Computed values

r2SCAN+U+rVV10 gives C7H13FeNO9 [P-1] a second-order elastic constant C44 of 26.3 GPa, a second-order elastic constant C55 of 16.6 GPa, a second-order elastic constant C66 of 9.6 GPa, a second-order elastic constant C14 of 0.4 GPa, a second-order elastic constant C15 of 5.7 GPa and a second-order elastic constant C16 of 0.4 GPa.
r2SCAN predicts that PtAu2Sn6 [P-31m] has a second-order elastic constant C11 of 111 GPa, a second-order elastic constant C12 of 69.2 GPa, a second-order elastic constant C13 of 70.6 GPa, a second-order elastic constant C33 of 81.6 GPa, a second-order elastic constant C44 of 44.5 GPa and a second-order elastic constant C15 of -12.5 GPa.
r2SCAN gives WMoNiP3 [C2/m] a second-order elastic constant C44 of 107 GPa, a second-order elastic constant C55 of 103 GPa, a second-order elastic constant C66 of 151 GPa, a second-order elastic constant C15 of 42.5 GPa, a second-order elastic constant C25 of -1.0 GPa and a second-order elastic constant C35 of -26.5 GPa.
In the lab, YMnO3 (P63cm) shows a C11 of 185 GPa (hexagonal, single crystal, 4 K, pulsed-echo ultrasound), a C33 of 298 GPa (hexagonal, single crystal, 4 K, pulsed-echo ultrasound) and a C44 of 98.6 GPa (hexagonal, single crystal, 4 K, pulsed-echo ultrasound). r2SCAN+U predicts that YMO (YMnO3) [P63cm] has a second-order elastic constant C11 of 228 GPa, a second-order elastic constant C12 of 112 GPa, a second-order elastic constant C13 of 127 GPa, a second-order elastic constant C33 of 325 GPa and a second-order elastic constant C44 of 101 GPa.
r2SCAN gives Ca3Al2TiO8 [P21] a second-order elastic constant C11 of 312 GPa, a second-order elastic constant C12 of 79.1 GPa, a second-order elastic constant C13 of 127 GPa, a second-order elastic constant C22 of 298 GPa, a second-order elastic constant C23 of 98.4 GPa and a second-order elastic constant C33 of 253 GPa.
r2SCAN predicts that LaCo2GaN [Cmcm] has a second-order elastic constant C44 of 55.6 GPa, a second-order elastic constant C55 of 87.4 GPa and a second-order elastic constant C66 of 65.4 GPa.
r2SCAN predicts that rubidium perbromate (RbBrO4) [Pnma] has a second-order elastic constant C11 of 25.7 GPa, a second-order elastic constant C12 of 18.6 GPa, a second-order elastic constant C13 of 8.6 GPa, a second-order elastic constant C22 of 25.7 GPa, a second-order elastic constant C23 of 7.9 GPa and a second-order elastic constant C33 of 34.2 GPa.
r2SCAN predicts that SrRh2Si2 [I4/mmm] has a second-order elastic constant C11 of 231 GPa, a second-order elastic constant C12 of 96.2 GPa, a second-order elastic constant C13 of 52.8 GPa, a second-order elastic constant C33 of 85.7 GPa, a second-order elastic constant C44 of 79.3 GPa and a second-order elastic constant C66 of 116 GPa.